DFT results

HSE06 predicts that PtAg5 in P4/mmm (remark: doubtful: it includes the strain energy of another functional's geometry) has a relative total energy (P-62m phase taken as zero) of 4.11 meV atom⁻¹. r2SCAN gives AlPS2TeSe in P1 a lowest zone-centre optic mode frequency (negative when imaginary) of 64.15 cm⁻¹, an average electronic part of the relative permittivity of 5.894 and a directionally averaged long-wavelength refractive index of 2.428. HSE06 predicts that AuAs in I4/mmm has a calculated band-gap energy of 0.0 eV. r2SCAN gives Ga₂SbBi in I-42d, #122 (remark: without LO-TO splitting) a highest Γ-point phonon frequency of 214 cm⁻¹. PBEsol gives orthorhombic osmium diboride (under 1.5 GPa) a room-temperature resistivity of 25 μΩ·cm. Experimentally, OsB2 (orthorhombic, Pmmn) at ambient pressure has a resistivity of 36 μΩ cm (ceramic, 300 K, four-probe ac resistivity). vdW-DF2 gives Ag₂AcBSe₂S₂ in C2, #5 a ΔHf of -0.9 eV per atom. r2SCAN predicts that molybdenum diphosphide (MoP₂) in C2/m, #12 (remark: without LO-TO splitting) has a highest Γ-point phonon frequency of 467 cm⁻¹. r2SCAN predicts that MgAg2GeO4 in I-4 has a ΔHf of -1.5 eV per atom. PBEsol predicts that BiEr₂Te in R-3m, #166 (under 1.5 GPa) (remark: doubtful) has a density of states N(E) averaged over approximately EF ± 0.2 eV of 3.765 states/eV per atom. r2SCAN gives SnB2TiS6 in R-3 (-0.5% biaxial strain in the (0001) plane) a lowest zone-centre optic mode frequency (negative when imaginary) of 44.39 cm⁻¹. HSE06 gives Ga₂Cr₅Hf in P-4m2, #115 (remark: without LO-TO splitting) a highest Γ-point phonon frequency of 378 cm⁻¹. PBEsol+DMFT predicts that PdCl4 in I41md has a max. long-lived d moment (PM state) of 0.000 Bohr magnetons and an instantaneous d-shell moment (maximum over sites) of 1.063 Bohr magnetons. LDA gives NiAs-type NbS in P63/mmc (-3% biaxial strain in the (10-10) plane) a lowest zone-centre optic mode frequency (negative when imaginary) of 160.8 cm⁻¹. HSE06 predicts that ordered AgAlTe₀.₅Se₁.₅ in C2, #5 has a calculated band-gap energy of 2.2 eV. r2SCAN predicts that Zn₂InNi₂Ca in P-3m1, #164 (remark: without LO-TO splitting) has a highest Γ-point phonon frequency of 209 cm⁻¹. PBEsol gives NiWZr₂ in P4/mmm, #123 a lowest zone-centre optic mode frequency (negative when imaginary) of 112.3 cm⁻¹. HSE06 predicts that Li2InBiTe4 in P2/m has a calculated lowest direct band-gap energy E_dir of 0.696 eV. r2SCAN predicts that GaHf₂ in I4/mcm, #140 has a D_calc of 12.06 g cm⁻³, a mean NN distance of 2.778 Å, a lattice parameter a of 6.688 Å, a c of 5.254 Å and an average distance from the Ga site to its 10 nearest neighbors of 2.808 Å. In the lab, it shows a = 6.69, c = 5.294 Å (diffraction). DD-PBE0 gives alpha-silver gallium oxide a calculated lowest direct band-gap energy E_dir of 3.515 eV. In the lab, AgGaO2 (β, cristobalite structure, Pna21) shows a band gap of 2.18 eV. LDA gives β-tin in I4₁/amd, #141 ((100) plane strained biaxially by +1.6%) a V/N of 26 Å³ per atom. In experiments on unstrained Sn (I41/amd), the volume is 27.05 Å³/atom (diffraction). PBEsol predicts that Zn₃Hg₄Se₂Te₅ in R3m, #160 ((11-20) plane strained biaxially by +2.4%) has a calculated band-gap energy of 0.0 eV. LDA predicts that TlTeH in P-1 (remark: without LO-TO splitting) has a highest Γ-point phonon frequency of 4170 cm⁻¹. LDA predicts that In₂Sr₂O₅ in P4/mmm, #123 (remark: doubtful: the gap is so narrow that the bands may be inverted) has an electron effective mass of 0.18 m_0. r2SCAN predicts that BeCu2SnSeS3 in P1 (at 20 GPa) has a V/N of 16 Å³ per atom. r2SCAN gives RuWVTa in P4mm, #99 (ε_[110] = -1.5%, uniaxial) a density of states N(E) averaged over approximately EF ± 0.2 eV of 0.419 states/eV per atom, a mean Fermi speed of 3.592 10⁵ m/s, an elastic strain energy of 2.852 meV atom⁻¹ and a uniaxial stress (tension positive) of -4.061 GPa. PET-OMAD-S (machine-learned potential) gives ordered Cd₀.₆Hg₀.₄S₀.₂Te₀.₈ in R3m, #160 a V/N of 32 Å³ per atom. LAK predicts that Sn₃AlC₃N in Pm, #6 has an electron effective mass of 0.19 m_0. GW (G0W0@r2SCAN) predicts that Pb₃Ge₃S₂Se₂Te₂ in Cm, #8 has a calculated lowest direct band-gap energy E_dir of 0.979 eV. r2SCAN+SOC predicts that ZnBa₂NAs in P2₁/m, #11 (remark: doubtful: it includes the strain energy of another functional's geometry) has a ΔHf of -0.9 eV per atom. r2SCAN+D3(BJ)-ATM gives Zn₂MgBeTe₄ in P-42m, #111 a V/N of 28 Å³ per atom. r2SCAN gives Ba₂NF in R-3m, #166 (under 8 GPa) a relative volume change of -10.96 %. r2SCAN gives Sn₂RbCsO₃ in R-3m, #166 (under 1.5 GPa) (remark: doubtful) an average electronic part of the relative permittivity of 4.548.